DFT results

C6 N6 S3 (#4) (at 2 GPa) was studied in r2SCAN+D3(BJ), where its mean atomic volume equals 14.1 Å^3/atom. Experiment gives C6 N6 S3 (Pbca) at ambient pressure a volume of 18.88 Å³/atom (diffraction).
Hf4Si2CN (P-3m1) was studied in optB86b-vdW, where its mean atomic volume equals 15.1 Å^3/atom.